First-principles data

Ti5Ru6 (Immm), +2% biaxial strain in the (100) plane by DFT (PBEsol) → density of states N(E) averaged over approximately E<sub>F</sub> ± 0.4 eV 0.714 states/eV per atom, energy difference ΔE with respect to the unstrained lattice 10.45 meV per atom, mean in-plane stress σ<sub>∥</sub> (positive = tensile) 5.855 GPa
hcp La (P63/mmc) by hybrid DFT (HSE06) → volume 39.4 Å3/atom [expt.: La (Fm-3m): volume 37.30 Å³/atom (diffraction)]
In<sub>8</sub>AlGaAs<sub>10</sub> (Cm) by DFT (LDA) (remark: doubtful: it includes the strain energy of another functional's geometry) → E<sub>form</sub> -0.24 eV per atom
SrTiPb<sub>2</sub>O<sub>6</sub> (F-43m) by DFT (LDA) (remark: doubtful: it includes the strain energy of another functional's geometry) → E<sub>form</sub> -2.28 eV per atom
K<sub>2</sub>MgCoH<sub>6</sub> (P-3m1), at 2.5 gigapascals by GAM → density of states N(E) averaged over approximately E<sub>F</sub> ± 0.2 eV 0.321 states/eV per atom
C3Si2 (Imma) by hybrid DFT (HSE06) → density of states N(E) averaged over approximately E<sub>F</sub> ± 0.2 eV 0.081 states/eV per atom
Al<sub>3</sub>Mo<sub>2</sub>Cu (P4/mmm) by DFT (PBEsol) → volume 14.7 Å3/atom
Hf<sub>3</sub>Ta<sub>2</sub>SbN<sub>6</sub> (P3m1) by SOGGA → volume 11.7 Å3/atom
MgZnIn<sub>4</sub>Se<sub>8</sub> (R3m) by DFT (r2SCAN) → electron effective mass m* 0.07 m0
Sr<sub>4</sub>GeSeI<sub>2</sub> (P2/m) by PET-OMAD-S (machine-learned potential) → volume 35.1 Å3/atom
MoCo (Pmma) by DFT (LDA) → density of states N(E) averaged over approximately E<sub>F</sub> ± 0.4 eV 0.951 states/eV per atom
Ba<sub>2</sub>TiTaO<sub>6</sub> (Fm-3m), at 4.5 gigapascals by DFT (r2SCAN) → unit-cell parameter a 8.044 Å, mass per unit volume 7.651 g/cm³, avg. NN distance r<sub>NN</sub> 2.176 Å, shortest bond length from Ti to its first coordination sphere 2.013 Å, first-shell Ti bond distance (max.) 2.013 Å, ΔV/V<sub>0</sub> -2.352 %
MnAgIn2Te4 (I-42m), +1.5% biaxial strain in the (001) plane by hybrid DFT (HSE06) → magnetization M 0.53 μB per atom
CsPb<sub>2</sub>F<sub>5</sub> (I4/mmm) by rev-vdW-DF2 → E<sub>form</sub> -2.53 eV per atom
Cr<sub>6</sub>GaGe (Pm-3), (001)-plane biaxial strain: -1.2% by DFT (r2SCAN) → density of states N(E) averaged over approximately E<sub>F</sub> ± 0.2 eV 0.725 states/eV per atom, energy difference ΔE with respect to the unstrained lattice 5.527 meV per atom, mean in-plane stress σ<sub>∥</sub> (positive = tensile) -6.455 GPa
RbAlSe<sub>2</sub>O<sub>8</sub> (P-3m1), at 16 gigapascals by DFT (r2SCAN) (remark: doubtful) → m<sub>h</sub>* (harmonic average over directions) 2.204 m0
VCuIn<sub>2</sub> (P4/mmm) by PET-OMat-S (machine-learned potential) (remark: without LO-TO splitting) → highest Γ-point phonon frequency 236 cm^-1
MgSc<sub>2</sub>Se<sub>2</sub>S<sub>2</sub> (C2) by DFT (PBEsol) (remark: without LO-TO splitting) → highest Γ-point phonon frequency 347 cm^-1
HfZr<sub>2</sub>S<sub>3</sub>Se<sub>3</sub> (Cm), (001)-plane biaxial strain: -0.8% by r2SCAN+D3(BJ) → m<sub>h</sub>* (harmonic average over directions) 0.320 m0, energy difference ΔE with respect to the unstrained lattice 1.610 meV per atom, mean in-plane stress σ<sub>∥</sub> (positive = tensile) -1.288 GPa
MgHgZn<sub>2</sub>TeSe<sub>3</sub> (P1) by hybrid DFT (HSE06) → calculated band gap 1.73 eV
TaAu<sub>5</sub> (Cmmm) by MACE-MPA-0 (machine-learned potential) (remark: doubtful: it relaxed to a cell whose proportions differ from the given one's by over 8%) → compression modulus 151 GPa
Ir<sub>4</sub>N (Pm-3m) by DFT (PBEsol) (remark: doubtful: two programs disagree under PBEsol) → polycrystalline transverse sound velocity 1.942 km/s, Debye temperature from elastic constants 277.5 K
Y<sub>6</sub>ScInN<sub>8</sub> (P2/m) by GW (G0W0 from PBEsol) → calculated band gap 1.13 eV
Zn5SeTe4 (Cm), +2% uniaxial strain along [001] by DFT (r2SCAN) → electron effective mass m* 0.11 m0
MgTaBi (P4/nmm), at the lattice parameters of MgHfBi by PET-OMat-S (machine-learned potential) → C44 17.09 GPa, isotropic Poisson ratio (VRH) 0.320, isotropic aggregate V<sub>P</sub> 2.834 km/s, polycrystalline transverse sound velocity 1.459 km/s, Debye temperature from elastic constants 167.4 K
Pb<sub>4</sub>S<sub>2</sub>SeTe (R3m) by DFT (PBEsol) → E<sub>form</sub> -0.49 eV per atom
ZrTaGaC (P63mc) by TASK → density of states N(E) averaged over approximately E<sub>F</sub> ± 0.4 eV 0.282 states/eV per atom
AgBSi<sub>4</sub>N<sub>4</sub> (P-43m) by hybrid DFT (HSE06) → calculated direct band gap 2.112 eV, m<sub>h</sub>* (harmonic average over directions) 1.335 m0
Na<sub>2</sub>SeS (P6<sub>3</sub>mc) by LMBJ → electron effective mass m* 0.60 m0
MnSbS<sub>2</sub>Br (C2/m) by DFT (PBEsol) → largest atomic spin magnetic moment 4.313 Bohr magnetons
UNiP<sub>2</sub> (P4/nmm) by DFT (LDA) → density of states N(E) averaged over approximately E<sub>F</sub> ± 0.2 eV 1.370 states/eV per atom, spin polarisation near the Fermi level 62.55 %, largest atomic spin magnetic moment 0.941 Bohr magnetons
In<sub>4</sub>AlP<sub>2</sub>Sb<sub>3</sub> (C2) by DFT (PBEsol) (remark: doubtful: the gap is so narrow that the bands may be inverted) → electron effective mass m* 0.03 m0